DFT (PBEsol) gives the (11-20) surface of Sc2V in P-6m2 (7.0 Å film) an average DOS within approximately ±0.2 eV of the Fermi level of 1.227 states/eV per atom, a spin polarization around the Fermi energy of -21.44 % and a maximum site-projected spin moment of 2.059 μB.

MACE-MPA-0 (machine-learned potential) predicts that the neutral H interstitial in NbS3SeW in P3m1, #156 (24-atom supercell, referenced to the pure elements) (remark: doubtful: it includes the strain energy of another functional's geometry) has a formation energy of -0.07 eV.

DFT (PBE) predicts that a (001)-oriented α-iron surface (thickness t = 15.6 Å) has an avg. NN distance rNN of 2.445 Å, a film thickness (nucleus to nucleus) of 14.17 Å and a minimum interatomic distance of 2.434 Å.

DFT (LDA) gives the (110) surface of MgCO3 in Pnma (4.7 Å film) (remark: doubtful: it includes the strain energy of another functional's geometry) a surface energy γ of 0.93 J/m².

PET-OMat-S+D3(BJ) (machine-learned potential) gives C2SiTi in P63mc, #186 a min. optical phonon freq. at Γ (imag. as negative) of 96.58 cm⁻¹.

rev-vdW-DF2 gives MoTe4W in C2/m, #12 a unit-cell edge length a of 28.82 Å, a unit cell dimension b of 3.536 Å, a lattice constant c of 6.125 Å, a mass per unit volume of 8.606 g/cm^3, an avg. NN distance rNN of 2.733 Å and a conventional-cell β of 102.3 deg.

PET-OMat-S (machine-learned potential) gives ZrTiSi2 in Pmc21 a volume per atom of 16.5 Å³ per atom.

DFT (PBE) predicts that the (11-20) surface of Cs2HF in R-3m (6.6 Å film) has a valence band maximum below the vacuum level of 3.13 eV.

DFT (PBEsol) gives a neutral As vacancy defect in WZ aluminum arsenide (supercell size: 36 atoms) an avg. 1NN radial relaxation around the defect (+ outward, − inward) of -0.282 Å and a largest displacement magnitude among host-lattice atoms of 0.451 Å.

HSE06@PBE gives CdS2Zn in R3m, #160 a computed bandgap of 2.37 eV.

DFT (PBE) gives a neutral Al vacancy defect (next to 4 As) in Al3As2Sb in I-4m2, #119 (supercell size: 54 atoms) (remark: doubtful) a net spin magnetic moment per cell of 0.231 μB and a maximum site-projected spin moment of 0.015 μB.

PET-MAD-S 1.6 (machine-learned potential) predicts that a neutral Sb vacancy defect (site 1 of 2) in AgAlO12Sb4 in P2/m, #10 (36-atom supercell, referenced to the pure elements) has a formation energy of 9.11 eV.

DFT (PBE) gives a neutral Hf-on-Ge antisite (site 2 of 2) in Ge2HfO8Zr in I-4, #82 (24-atom supercell, referenced to the pure elements) (remark: doubtful: it includes the strain energy of another functional's geometry) a formation energy of -4.58 eV.

rev-vdW-DF2 gives a 2D slab of orthorhombic palladium disulfide (layer count 2) a valence band maximum below the vacuum level of 5.39 eV.

optB88-vdW gives a 2D slab of BiC2Nb in R3m, #160 (layer count 2) (remark: doubtful) an E_vac − EF of 6.01 eV.

DFT (LDA) gives a (110)-oriented MnS2Zn surface in P4/mmm, #123 (thickness t = 4.9 Å) a surface energy γ of 0.50 J/m².

PBE+D3(BJ) gives HfPtSe2Te2 in Pm, #6 a computed bandgap of 0.00 eV.

DFT (LDA) predicts that SSeSn in P3m1, #156 has a computed bandgap of 0.58 eV. Experiment gives SSeSn (alloy, P-3m1) a band gap of 1.59 eV (nanostructure, diffuse reflectance).

revPBE predicts that O6Sr2TaTi in Fm-3m, #225 has an average DOS within approximately ±0.4 eV of the Fermi level of 0.228 states/eV per atom.

DFT (PBE) predicts that a (100)-oriented Ge2IrNi surface in Pmn21, #31 (thickness t = 3.6 Å) has an average DOS within approximately ±0.2 eV of the Fermi level of 0.735 states/eV per atom.

DFT (PBEsol) gives S3TeZn4 in Amm2, #38 an enthalpy of formation of -0.65 eV atom⁻¹.

DFT (PBEsol) gives the (001) surface of FeB-type MnB in Pnma (4.1 Å film) (remark: doubtful) a magnetization M of 0.50 μB/atom.

DFT (PBE) gives a (111)-oriented L12 Pd3Ti surface (thickness t = 6.7 Å) an average DOS within approximately ±0.2 eV of the Fermi level of 0.472 states/eV per atom.

DFT (LDA) gives a (110)-oriented CsCl-type ruthenium monosilicide surface in Pm-3m, #221 (thickness t = 10.2 Å) an E_vac − EF of 5.24 eV.